Measurements on unstrained GaN (P63mc) find a = 3.19, c = 5.189 Å. Measurements on unstrained GaN (wurtzite, P63mc) find a density of 6.095 g/cm³ (300 K). When α-GaN (+1.5% biaxial strain in the (0001) plane) is calculated with DFT (PBEsol), the lattice constant a is 3.230 Å, the lattice constant c is 5.147 Å, the density is 5.978 g/cm³, the mean distance to the nearest neighbour is 1.957 Å, the shortest distance from N to its first shell of neighbours is 1.957 Å and the longest distance from N to its first shell of neighbours is 1.964 Å.

We ran DFT (PBEsol) on hexagonal La2O2S (#164) (at 4 GPa) and found that its elastic constant C13 is 88.47 GPa, its elastic constant C33 is 183.6 GPa, its elastic constant C44 is 72.43 GPa, its Poisson's ratio (Hill average) is 0.303, its longitudinal speed of sound in a polycrystal is 5.741 km/s and its transverse speed of sound in a polycrystal is 3.053 km/s.

When hexagonal WC (#187) is calculated with DFT (PBEsol), the density of states within about 0.2 eV of the Fermi level is 0.145 states/eV per atom, the Drude plasma energy (mean over directions) is 3.322 eV, the Drude plasma energy (in the basal plane) is 3.362 eV, the Drude plasma energy (along c) is 3.240 eV, the resistivity times mean free path, ρλ (mean over directions) is 24.74 10⁻¹⁶ Ω m² and the resistivity times mean free path, ρλ (in the basal plane) is 23.41 10⁻¹⁶ Ω m².

In experiments on unstrained BAs (F-43m), the volume is 13.63 Å³/atom (diffraction). When cubic BAs (F-43m) (-2.4% biaxial strain in the (001) plane) is calculated with GFN1-xTB (tight binding), the volume is 12.6 Å³/atom.

We ran DFT (PBEsol) on ordered Sc0.5Ga0.5N (#166) and found that its lattice constant a is 3.105 Å, its lattice constant c is 14.75 Å, its density is 5.771 g/cm³ and its mean distance to the nearest neighbour is 2.162 Å.

We ran DFT (PBEsol) on rock-salt BaSe (#225) and found that its shear modulus (Hill average) is 22.82 GPa, its Young's modulus (Hill average) is 57.63 GPa, its elastic constant C11 is 93.90 GPa, its elastic constant C12 is 13.74 GPa and its elastic constant C44 is 15.36 GPa.

Experiment gives Ag3Sn (Pmmn) a density of 9.83 g/cm³ (aged filings). We ran DFT (PBEsol) on Ag3Sn (#221) and found that its density is 10.11 g/cm³, its mean distance to the nearest neighbour is 2.950 Å, its lattice constant a is 4.172 Å and its mean distance from the Sn site to its 12 nearest neighbours is 2.950 Å.

We ran DFT-LDA on marcasite-type FeSe2 (Pnnm) (-2% uniaxial strain along [001]) and found that its energy relative to the unstrained cell is 4.783 meV/atom and its uniaxial stress, positive in tension is -4.775 GPa.

We ran DFT (PBEsol) on ScAuO2 (#194) (remark: doubtful) and found that its theoretical band gap is 1.89 eV.

When A15 V3Ir is calculated with DFT (PBEsol), the density of states within about 0.2 eV of the Fermi level is 0.657 states/eV per atom.

When antifluorite K2Te is calculated with r2SCAN meta-GGA, the theoretical band gap is 2.59 eV.

When InSc2N3 (#156) is calculated with r2SCAN meta-GGA, the theoretical band gap is 2.10 eV.

We ran DFT (PBEsol) on Ga3NP2 (#119) (+1.5% biaxial strain in the (001) plane) and found that its lattice constant a is 3.695 Å, its lattice constant c is 14.98 Å, its density is 4.629 g/cm³, its mean distance to the nearest neighbour is 2.197 Å, its shortest distance from N to its first shell of neighbours is 2.081 Å and its longest distance from N to its first shell of neighbours is 2.081 Å.

When rock-salt NaBr is calculated with SCAN, the electron effective mass is 0.33 m_e.

When Ca2MgC3N6 (#12) is calculated with DFT (PBEsol), the density is 2.386 g/cm³, the mean distance to the nearest neighbour is 1.515 Å, the lattice constant a is 6.103 Å, the lattice constant b is 10.58 Å, the lattice constant c is 5.254 Å and the β of the conventional cell is 112.9 °.

We ran GW (G0W0 from PBE) on ordered Si0.5Sn0.5 (#187) (remark: doubtful: the step to a band edge, which was taken from another method's bands, may not hold here) and found that its theoretical band gap is 0.49 eV.